Simulation summary

crystal & symmetry & theory & computed energy band gap [eV] & lab value \\
\hline
Tl$_{2}$AgAsSe$_{4}$ & I-42m, No. 121 & DFT-HSE06 & 0.97 & - \\
LuBiF$_{6}$ & P-6m2, No. 187 & DFT-HSE06 & 6.97 & - \\
K$_{2}$Ca$_{2}$Ir$_{2}$O$_{9}$ & C2, No. 5 & DFT-r2SCAN & 0.63 & - \\
KMnO2 & P-4m2, No. 115 & DFT-r2SCAN & 0.00 & - \\
AgCu2VSe4 & P-42m & DFT-HSE06 & 1.59 & - \\
ZrMnBe4 & F-43m & DFT-r2SCAN & 0.00 & - \\
LiScHfO$_{4}$ & I-4m2, No. 119 & DFT-HSE06 & 5.50 & - \\
SrPbLuTaO6 & R3 & DFT-HSE06 & 4.76 & - \\
Li$_{2}$PtI$_{6}$ & R-3, No. 148 & DFT-HSE06 & 1.77 & - \\
Cs$_{2}$Tl$_{3}$I$_{6}$Br & P4mm, No. 99 & DFT-HSE06 & 1.14 & - \\
antiferrodistortive strontium titanate & - & DFT-PBE & 1.93 & band gap = 3.22 eV (perovskite, single crystal, 8 K, photoluminescence) \\
Na$_{2}$Mn$_{3}$S$_{4}$ & Ibam, No. 72 & r²SCAN+rVV10 & 1.78 & - \\
Sn$_{2}$(BO$_{3}$)I & P321, No. 150 & r²SCAN+rVV10 & 2.36 & - \\
Pb2CdF6 & P31c & DFT-r2SCAN & 4.57 & - \\
MgTi3Ni2B4 & Pmmm & DFT-PBE & 0.00 & - \\
Cs2BaI4 & Cc & DFT-HSE06 & 4.77 & - \\